Calculated properties

r²SCAN run on wurtzite InP (P63mc), -2.4% biaxial strain in the (11-20) plane finished: volume = 25.0 Å³ per atom [measured: unstrained InP (F-43m): volume = 25.27 Å³/atom (diffraction)]
r²SCAN run on kesterite-type Cu2ZnSnS4, uniaxially strained by +1% along [001] finished: volume = 19.9 Å³ per atom [measured: unstrained Cu2ZnSnS4 (I-4): volume = 20.02 Å³/atom (293 K, diffraction)]
HSE06 run on Na2AgAuS2 (P-6m2) finished: formation energy = -0.62 eV per atom
r²SCAN+SOC run on MgPd2Zn3 (P6/mmm, No. 191) finished: volume = 16.0 Å³ per atom
PET-MAD-S 1.6 (machine-learned potential) run on LiZrIrGe (F-43m) finished: bulk modulus = 148 GPa
PBEsol run on Ga4AlP3As2 (R3m), +3% biaxial strain in the (10-10) plane, other dimensions held finished: calculated band gap = 0.69 eV
WC run on Ba3SSe2 (P-3m1, No. 164) finished: calculated band gap = 1.80 eV
PET-OMat-S (machine-learned potential) run on CaAu2Sn2 (I4/mmm) finished: lowest optical phonon at the zone centre (negative if imaginary) = -43.31 cm⁻¹